Task: estimate the PET-OMat-S (machine-learned potential) result for CrI3 [Pm-3m].
Answer: volume 33.2 Å³ per atom

Task: estimate the r2SCAN meta-GGA result for Y2Ga2Ge2N [#139].
Answer: volume 18.8 Å³ per atom

Q: What does DFT (PBEsol) give for ScCr4C4 [I4/m] (-0.5% uniaxial strain along [110])?
A: The volume is 9.9 Å³ per atom.

Q: What does PET-OMat-S (machine-learned potential) give for K2TlBr3 [#71]?
A: The volume is 38.1 Å³ per atom.

Task: estimate the AM05 result for FePtCu [#44] (moments aligned in the same direction).
Answer: volume 12.7 Å³ per atom

Task: estimate the MEAM (force field) result for Pd3Cu7 [#12] (+1.2% strain applied along the [001] axis).
Answer: volume 12.2 Å³ per atom

Task: estimate the HSE06+D3 result for GaAlSe2 [#187].
Answer: volume 25.2 Å³ per atom

Task: estimate the r2SCAN meta-GGA result for Y6SiGe5 [#5].
Answer: volume 22.5 Å³ per atom

Task: estimate the vdW-DF2 result for Sr2PdLi [#123].
Answer: volume 32.0 Å³ per atom

Q: What does PBEsol+D3(BJ)-ATM+SOC give for CsHTe [#11] (pressure: 1 GPa)?
A: The volume is 28.8 Å³ per atom.

Task: estimate the HSE06 hybrid DFT result for HfRhPb [Pnma].
Answer: volume 20.1 Å³ per atom

Task: estimate the HSE06 hybrid DFT result for Hf4GaS8 [#216].
Answer: volume 21.8 Å³ per atom

Q: What does SevenNet-0+D3(BJ) (machine-learned potential) give for cesium uranyl tetrachloride (Cs2UO2Cl4) [#12] (ε_biax = +1.5% in the (001) plane)?
A: The volume is 30.0 Å³ per atom.
As measured, unstrained Cs2UO2Cl4 (C2/m) has a volume of 28.58 Å³/atom (100 K, diffraction).

Task: estimate the DFT (PBEsol) result for BiTiO3 [P63/mmc].
Answer: volume 13.6 Å³ per atom

Task: estimate the MACE-MPA-0 (machine-learned potential) result for Rb2MnBr4 [#139] (remark: not the ground state).
Answer: volume 36.3 Å³ per atom

Q: What does DFT (PBEsol) give for MgHg3S2TeSe [#6]?
A: The volume is 27.8 Å³ per atom.